Simulation summary

1. tetragonal tantalum boride TaB2 (I41/amd, #141): r²SCAN V/N 9 Å³ per atom [expt.: TaB2 (P6/mmm): volume 8.98 Å³/atom (diffraction)]
2. tetragonal CaMg2Au3 intermetallic (P4/mmm, #123): PET-OMat-S (machine-learned potential) elastic constant C44 32.94 GPa, Poisson's ratio from the Hill-averaged bulk and shear moduli 0.332, longitudinal sound velocity v_l (polycrystalline) 3.222 km s⁻¹, shear sound speed (polycrystalline) 1.617 km s⁻¹, θ_D from the mean sound velocity 199.0 K